First-principles data

Compound; Space group; Case; Functional; Remark; Top optical phonon [cm-1]; expt.
NiAs-type chromium antimonide; No. 194; -; PBEsol; without LO-TO splitting; 279; -
ordered W0.5Mo0.5O3; No. 123; -; PBE; without LO-TO splitting; 967; -
CaF2-type cobalt disilicide; -; -3% uniaxial deformation along [111]; r2SCAN; without LO-TO splitting; 371; -
ordered MgSn0.5Ge0.5O3; No. 146; external pressure of 8 GPa; rigid-ion Morse (force field); without LO-TO splitting; 845; -
Ir3Ni2Si10; No. 139; -; PET-OMat-S (machine-learned potential); without LO-TO splitting; 404; -
MgZnAsI; No. 156; -; PBEsol; without LO-TO splitting; 330; -
ordered Ta0.25Nb0.75; No. 225; -; PBEsol; without LO-TO splitting; 211; -
wurtzite cadmium telluride; No. 186; -; PBEsol; without LO-TO splitting; 145; CdTe (F-43m): highest zone-centre phonon 141 cm⁻¹ (Raman scattering)
Sr2TlAsI2; P-6m2; +2.25% biaxial strain in the (0001) plane, other dimensions held; PET-MAD-S 1.6 (machine-learned potential); without LO-TO splitting; 159; -
boron nitride; No. 187; -; LDA; without LO-TO splitting; 1418; BN (hexagonal, AA' stacking, P63/mmc): highest zone-centre phonon 1366 cm⁻¹ (Raman spectroscopy)
SrFBr; No. 194; -; PBE; without LO-TO splitting; 273; -
ordered Si0.5Ge0.5O2; No. 65; -; PBE; without LO-TO splitting; 846; -
cubic silver(I) oxide; -; -; MACE-MPA-0+D3(BJ) (machine-learned potential); without LO-TO splitting; 518; highest zone-centre phonon 540 cm⁻¹ (powder, 300 K, far-infrared absorption)
In5Sb4Bi; No. 160; -; PET-OMat-S+D3(BJ) (machine-learned potential); without LO-TO splitting; 175; -
ordered Sn0.75Ge0.25; No. 115; -; GFN1-xTB (tight binding); without LO-TO splitting; 220; -
CdZnPbO4; Pmma; -; PBE; without LO-TO splitting; 557; -
ordered In0.5Al0.5N; No. 187; -; r2SCAN; without LO-TO splitting; 683; -
NbMoO5; No. 107; -; CHGNet 0.3.0 (machine-learned potential); without LO-TO splitting; 887; -
ZrTa7Si8; Pmmm; -; MACE-MPA-0 (machine-learned potential); without LO-TO splitting; 385; -
ordered Bi2Se1.5Te1.5; -; ultrathin sheet; PET-OMat-S+D3(BJ) (machine-learned potential); without LO-TO splitting; 172; -
LaYTi2O6; No. 6; -; SevenNet-l3i5 (machine-learned potential); "doubtful: it relaxed to a cell whose proportions differ from the given one's by over 8%; without LO-TO splitting"; 650; -
W2NbC3; No. 71; -; PET-OMAD-S (machine-learned potential); without LO-TO splitting; 664; -
GeSi2N4; No. 74; +1.6% (001) biaxial strain; SevenNet-0 (machine-learned potential); without LO-TO splitting; 869; -
cubic BAs; F-43m; -0.8% biaxial strain in the (001) plane; PBE; without LO-TO splitting; 688; unstrained BAs (zinc blende, F-43m): highest zone-centre phonon 697.7 cm⁻¹ (single crystal, Raman spectroscopy)
Ag2In3; C2/m; -; PBEsol; without LO-TO splitting; 152; -
Li3NbS4; No. 215; +1.5% (001) biaxial strain; PBEsol; without LO-TO splitting; 481; -
MnPtAs; No. 216; -; PBE; without LO-TO splitting; 195; -
YRh2Si2; I4/mmm; -; r2SCAN; without LO-TO splitting; 443; -
ordered AlAs0.5P0.5; No. 187; -; PBE+D3(BJ); without LO-TO splitting; 491; -
ordered Ge1.5Si1.5N4; No. 174; -; PBE; without LO-TO splitting; 959; -
Sc3AlN4; I4/mmm; +1% biaxial strain in the (001) plane, other dimensions held; PBEsol; without LO-TO splitting; 597; -
Hf3V2Al3; No. 193; -; MACE-MPA-0 (machine-learned potential); without LO-TO splitting; 297; -